DFT results

| crystal | symmetry | system | theory | remark | volume per atom [Å3/atom] | expt. |
|---|---|---|---|---|---|---|
| TiZr₂HfO₈ | Cmmm | - | SevenNet-l3i5 (machine-learned potential) | - | 12.5 | - |
| magnetite (Fe3O4) | Fd-3m | - | GGA-PBE | not the ground state | 11.0 | volume = 10.57 Å³/atom (diffraction) |
| EuNi3C | Imma | - | PBE+U | - | 14.0 | - |
| AuC6 | P6/mmm | at 12 GPa | GGA-PBE | - | 10.6 | - |
| InCo₆Ta | P6₃/mmc | - | GGA-PBE | - | 12.6 | - |
| berthierite (FeSb2S4) | Pnma | -1.2% biaxial strain in the (001) plane | GGA-PBEsol | - | 18.7 | unstrained FeSb2S4 (Pnma): volume = 21.77 Å³/atom (diffraction) |
| Co₆MoW | P-6m2 | +1% uniaxial strain along [0001] | PET-OMat-S (machine-learned potential) | - | 11.5 | - |
| Ni₂FeO₄ | Fd-3m | - | GGA-PBE | doubtful | 9.5 | - |
| CsCuCl3 | C2221 | - | BLYP+D3 | - | 29.0 | CsCuCl3 (P6122): volume = 26.94 Å³/atom (diffraction) |
| wurtzite aluminum antimonide | P6₃mc | - | r2SCAN meta-GGA | - | 29.5 | AlSb (F-43m): volume = 28.86 Å³/atom (diffraction) |
| B2 InPd | - | at 3 GPa | GGA-PBE | - | 17.7 | - |
| AgIn₂Au₃ | C2/m | at 4 GPa | r2SCAN meta-GGA | - | 18.7 | - |
| ZrHfN | Cmmm | +2% uniaxial strain along [010] | PET-OMat-S (machine-learned potential) | - | 16.0 | - |
| Li2PdFeF7 | Imma | - | PBE+U | - | 13.1 | - |
| NiHf₃ | P6₃/mmc | at 5 GPa | GGA-PBEsol | - | 17.7 | - |
| GaAs (gallium(III) arsenide) | - | -3% biaxial strain in the (001) plane | r2SCAN meta-GGA | - | 22.0 | unstrained GaAs (F-43m): volume = 22.59 Å³/atom (diffraction) |